We ran G0W0@r2SCAN on tetragonal Li6 O7 Si2 in P-42₁m (start: r²SCAN) and found that its G0W0-corrected r2SCAN minimum direct band gap is 8.62 eV and its r2SCAN-based G0W0 direct–fundamental gap difference is 0.19 eV. We ran G0W0@r2SCAN on Ca2Mg2As2O in I4/mmm and found that its G₀W₀ onset energy for fast impact ionization by hot electrons is 6.39 eV, its theoretical G0W0 band gap used for the impact ionization rates is 2.35 eV and its G_0W_0 lifetime τ_e at E − E_CBM = 15 eV is 0.45 fs. When orthorhombic Co6 Dy1 Fe5 Ti1(121) surface in Imm2 is calculated with r2SCAN, the surface energy per unit area is 2.2 J/m². We ran PBE0 on cubic Ca1 Te1 in Pm-3m and found that its high-frequency dielectric constant is 7.35, its frequency of the lowest Γ-point optical mode is 81 cm^-1 and its maximum zone-center phonon frequency with LO-TO splitting is 190 cm^-1. When tetragonal Al1 Re4 Ti5 in P4/mmm is calculated with r2SCAN, the shear modulus G is 79 GPa and the modulus of elasticity is 210 GPa. When orthorhombic K2 Se3 Zr1 in Cmc2₁ is calculated with HSE06, the theoretical E_g is 2.3 eV. We ran r2SCAN+rVV10 on GeSiTe3 in P-1 and found that its ΔH_f is 0.0 eV/atom. We ran r2SCAN on orthorhombic As1 Cu2 S3 in Cmc2₁ and found that its mean atomic volume is 20 Å3/atom. When zircon ErVO₄ is calculated with HSE06 (remark: 4f moments left out), the net magnetic moment μ is 0.0 μ_B/atom. We ran phonons alone in r2SCAN, at 300 K on antiperovskite Sc3InN in Pm-3m and found that its electron MFP at 300 K (r²SCAN, incl. SOC correction if any) is 9.8 nm and its ρ_ph(300 K) is 21.44 micro-ohm cm. We ran Boltzmann equation in r2SCAN+rVV10, with Mg's mass set to 112.4 on MgSnP2 in I-42d (temperature: 300, mass of: Mg, mass: 112.4) and found that its Tr(κ_ph)/3 at T = 300 K from the phonon Boltzmann equation at the r2SCAN level, with one atomic species assigned a different mass is 23.87 W/m-K, its phonon thermal conductivity κ_ph in the highest-κ direction at 300 K, from the Boltzmann equation with r2SCAN and a modified mass for one element is 25.34 W/m-K, its minimum over directions of the lattice thermal conductivity κ_l at 300 K from r2SCAN Boltzmann transport with mass substitution on one element is 23.14 W/m-K, its ratio of κ_ph along the most conductive direction to that along the least conductive at 300 K with one element assigned a different mass (Boltzmann transport, r²SCAN meta-GGA) is 1.10, its r2SCAN BTE isotope-pure κ_ph at T = 300 K, averaged over directions, with one element assigned a different mass is 26.49 W/m-K and its average frequency-normalised phonon broadening at 300 K from Boltzmann transport in r2SCAN with a modified mass for one element is 0.40 %. When cubic Ca6 Hf1 O8 in Fm-3m is calculated with Boltzmann equation in r2SCAN, the off-diagonal share of the lattice thermal conductivity at 300 K from r2SCAN Boltzmann transport is 4.75 %, the anisotropy factor κ_lat(max)/κ_lat(min) at T = 300 K from the BTE with the r2SCAN meta-GGA is 1.00, the lattice contribution to the thermal conductivity along the least conducting axis at 300 K, calculated by solving the BTE with the r²SCAN functional is 7.53 W/m-K, the average relative linewidth ⟨Γ/ω⟩ at 300 K from the r2SCAN phonon Boltzmann equation is 1.77 % and the average lattice thermal conductivity at 300 K (r2SCAN) is 7.53 W/m-K. We ran r2SCAN on monoclinic Al3 Ca2 Sn1 in Cm and found that its width of the hyperbolic energy window is 0.00 eV, its chroma in the L*a*b* color space is 5, its perceptual lightness L* is 79, its redness (a*) is -1, its b* value is -5 and its minimum plasma frequency over polarization directions is 3.46 eV. When TiNb5C5 in Cm (spin-orbit: if heavy) is calculated with isotropic Eliashberg theory in r2SCAN, the isotropic Migdal–Eliashberg critical temperature is 0.5 K. When rhombohedral C3 Ga2 Ta5 in R-3m is calculated with r2SCAN, the RMS Fermi velocity v_F,rms is 5.13 10⁵ m/s, the plasma frequency along the a axis is 3.82 eV, the plasma frequency for light polarized along b is 3.82 eV and the c-axis plasma frequency is 1.57 eV. We ran r2SCAN on tetragonal Fe3 Ni2(001) surface in P4/mmm and found that its surface energy per unit area is 2.5 J/m². When tetragonal Mo1 Nb6 Ru1 in I4/mmm is calculated with r2SCAN+rVV10, the theoretical E_g is 0.0 eV. We ran r2SCAN+rVV10 on rhombohedral Bi3 In1 Te6 in R3m and found that its mean atomic volume is 34 Å3/atom. When orthorhombic Cu3 Se2 Ta1 Te2 in Cmm2 is calculated with strained cells' stresses (r2SCAN+rVV10), the longitudinal elastic modulus (AMSET input) is 74 GPa. When tetragonal In1 Na1 Te2 in I-42d is calculated with r2SCAN+rVV10, the total (electronic + ionic) dielectric constant is 9. When Cu1 Nb1 O3 (C2/m) is measured, the smallest direct gap is 2.09 eV (powder, diffuse reflectance). When monoclinic Cu1 Nb1 O3 in C2/m is calculated with r2SCAN, the theoretical smallest direct band-gap energy E_g,dir is 1.27 eV. When monoclinic Ir1 La1 O4 in P2₁/c is calculated with r2SCAN, the shear modulus G is 58 GPa and the modulus of elasticity is 154 GPa. We ran an optimally tuned hybrid (PBE-based, with a spin-orbit correction) on rock-salt BaO in Fm-3m and found that its theoretical band gap indirectness (E_dir − E_g) from the optimally tuned hybrid is 0.00 eV. We ran HSE06 on monoclinic Ga1 La2 N3 in C2/c and found that its theoretical smallest direct band-gap energy E_g,dir is 2.79 eV. We ran r2SCAN on orthorhombic Co2 Ge7 Tb3 in Cmmm and found that its frequency increase Δω of the highest Raman mode on a linear contraction of 1% is 14.0 cm^-1. When tetragonal Al1 Cu1 Hg2 S4 in I-4 is calculated with AMSET without the carriers' screening of phonons (r2SCAN's bands fitted to HSE06's, with spin-orbit coupling), the relative contribution of polar optical phonons to hole scattering in the pure crystal at 600 K is 96 %, the thermoelectric power factor (PF) anisotropy ratio, best/worst axis, with hole doping optimized for the best axis (AMSET, T = 600 K) is 1.1, the AMSET best-axis power factor S²σ at optimal hole doping at 600 K is 13.3 μW/(cm K²), the p-type conductivity at p = 10¹⁹ cm⁻³ and 600 K (AMSET) is 7 S/cm and the AMSET-calculated mobility at 600 K for a hole concentration of 10¹⁹ cm⁻³ is 5 cm²/(V s). When monoclinic Bi3 Sc1 Se6 in P2₁/m is calculated with r2SCAN+rVV10, the volumetric mass density is 6.95 g/cm³, the energy relative to the most stable decomposition products is 85 meV per atom and the cohesive energy (E_coh) is 3.54 eV/atom. We ran Meep, on r2SCAN on Sr2RuTaO6 in C2/m and found that its polarization extinction ratio (PER) of the wire grid at 365 nm is 10.8 dB and its transmission of the wire grid at 365 nm is 76 %. We ran r2SCAN on orthorhombic Hf1 Sc1 in Pmma and found that its volumetric mass density is 8.01 g/cm³, its energy relative to the most stable decomposition products is 49 meV per atom, its cohesive energy (E_coh) is 5.15 eV/atom and its density of states at the Fermi level is 1.28 per eV per atom. When orthorhombic ordered Hf₀.₅Zr₀.₅Ir in Cmcm is calculated with the Boltzmann equation for a metal (r2SCAN, scaled by Ziman's formula, with PBEsol's spin-orbit correction), the phonon-limited resistivity at 77 K from the Ziman formula (r2SCAN, including any spin-orbit correction) is 2.61 micro-ohm cm. When trigonal C1 Lu2 N2 O2 in P-3m1 (temperature: 1600) is calculated with PET-MAD, the thermal expansion anisotropy (α_max − α_min along the cell axes) from 300 K to 1600 K in MD with a universal potential is 2.5 ppm/K. We ran linear response in r2SCAN on tetragonal In1 Rh1 Sc2 in P4/mmm and found that its r2SCAN electron-phonon coupling constant λ including any spin-orbit correction is 0.63.